- Cs6OCl4 (space group R-3c): PBEsol D$_{calc}$ 3.872 g/cm³, nearest-neighbor distance averaged over all atoms 3.050 angstrom, unit cell dimension a 13.11 angstrom, c-axis lattice parameter 16.51 angstrom, first-shell ⟨d⟩ at the Cl site 3.548 angstrom; vs expt.: a = 13.247, c = 16.58 Å (diffraction)
- TiVCo$_{2}$Si$_{2}$ (space group Pmc2$_{1}$, orthorhombic), -2.4% [001] uniaxial strain: PBE unit cell dimension a 3.666 angstrom, cell length b 6.900 angstrom, c-axis lattice parameter 5.878 angstrom, D$_{calc}$ 6.094 g/cm³, nearest-neighbor distance averaged over all atoms 2.352 angstrom, shortest center-to-vertex distance in the Co coordination polyhedron 2.244 angstrom